When lithium manganese iron oxide (LiMn3Fe2O8) (R3m) (pressure: 3 GPa) is calculated with SevenNet-0 (machine-learned potential), the volume is 10.7 Å3/atom. We ran r2SCAN on CsCl-type LiAg (Pm-3m) and found that its volume is 15.5 Å3/atom. Measurements on it find a volume of 15.90 Å³/atom (diffraction). When Ti4WC5 (R-3m) (+2% uniaxial strain along [0001]) is calculated with GFN1-xTB (tight binding), the volume is 9.6 Å3/atom. We ran SevenNet-0 (machine-learned potential) on Pb3SSe2 (Immm) and found that its volume is 29.1 Å3/atom. When NbW3CN3 (Cm) (-1.5% biaxial strain in the (001) plane) is calculated with MACE-MPA-0 (machine-learned potential), the volume is 10.1 Å3/atom. We ran LDA on LiBS2 (P3m1) (uniaxially strained by -2% along [0001]) and found that its volume is 14.1 Å3/atom. We ran PBE+D3(BJ) on Hf2ZrSe4Te2 (C2/m) (biaxially strained by +3% in the (100) plane) and found that its volume is 27.2 Å3/atom. We ran r²SCAN+rVV10 on MgGe2HfO5 (P3m1) (pressure: 0.5 GPa) and found that its volume is 14.7 Å3/atom. We ran LDA on InS (Fm-3m) and found that its volume is 21.4 Å3/atom. Experimentally, InS (Pnnm) has a volume of 23.29 Å³/atom (diffraction). We ran MACE-MPA-0 (machine-learned potential) on Sr2Hg2CTe (P-6) and found that its volume is 27.0 Å3/atom. When magnesium lanthanum sulfide (MgLa2S4) (Fd-3m) (pressure: 4.5 GPa) is calculated with LDA, the volume is 25.5 Å3/atom. We ran PBE on calcium tungsten molybdenum oxide (Ca2WMoO8) (C2) (biaxially strained by +0.5% in the (010) plane) and found that its volume is 14.3 Å3/atom. When lithium strontium iridium oxide (LiSr3IrO6) (R-3c) is calculated with CHGNet 0.3.0 (machine-learned potential), the volume is 14.0 Å3/atom. When GeBiGaSe4 (I-4m2) is calculated with PET-OMat-S (machine-learned potential), the volume is 25.4 Å3/atom. We ran PBE+D3(BJ) on bulk Janus 3R-MoSSe (pressure: 4 GPa) and found that its volume is 17.2 Å3/atom. When WMoSe2S2 (P3m1) is calculated with GFN1-xTB (tight binding), the volume is 18.1 Å3/atom. We ran MACE-MPA-0 (machine-learned potential) on yttrium indium nitride (YInN2) (R-3m) and found that its volume is 13.9 Å3/atom. We ran PET-MAD-S 1.6 (machine-learned potential) on MoP (Fm-3m) and found that its volume is 15.2 Å3/atom. As measured, MoP (P-6m2) has a volume of 14.35 Å³/atom (diffraction). We ran PBE on TlFeO3 (R-3c) (-2% biaxial strain in the (10-10) plane) and found that its volume is 11.1 Å3/atom. In experiments on unstrained TlFeO3 (Pnma), the volume is 11.28 Å³/atom (diffraction). We ran PBE on potassium copper selenide (KCu4Se3) (P4/mmm) and found that its volume is 20.2 Å3/atom. When intermetallic PtNi2Al3 (Fmm2) (uniaxially strained by -1.2% along [100]) is calculated with PBEsol, the volume is 13.2 Å3/atom. We ran rev-vdW-DF2 on GeGa3SbSe7 (P3m1) and found that its volume is 23.7 Å3/atom. When luzonite-type Ga3AlAs4 (pressure: 4 GPa) is calculated with GFN1-xTB (tight binding), the volume is 22.1 Å3/atom. When intermetallic Pt3Ni3Al2 (Pmmm) (biaxially strained by +1.6% in the (001) plane) is calculated with EAM (force field), the volume is 13.5 Å3/atom. We ran PBE+U on sodium manganese fluoride (NaMn4F13) (I-4) and found that its volume is 12.0 Å3/atom. When wurtzite ZnSe (P63mc) is calculated with PBE, the volume is 23.6 Å3/atom. In the lab, it shows a volume of 22.39 Å³/atom (diffraction). When rock-salt SrSe (Fm-3m) is calculated with optB88-vdW, the volume is 30.9 Å3/atom. Experiment gives SrSe (Fm-3m) a volume of 30.23 Å³/atom (diffraction). We ran MACE-MPA-0+D3(BJ) (machine-learned potential) on SnSiO4 (C2) (biaxially strained by -2.4% in the (010) plane) and found that its volume is 17.2 Å3/atom. When sodium lithium niobium oxide (NaLiNb2O6) (R3) (biaxially strained by -0.75% in the (11-20) plane) is calculated with PBEsol, the volume is 11.2 Å3/atom. When ZnO (P63mc) is calculated with PBEsol, the volume is 11.8 Å3/atom. We ran PBE on iron nickel oxide (FeNiO2) (P2/m) and found that its volume is 9.6 Å3/atom. We ran PBE on rock-salt SnSe (Fm-3m) and found that its volume is 28.3 Å3/atom. Experiment gives it a volume of 27.27 Å³/atom (diffraction).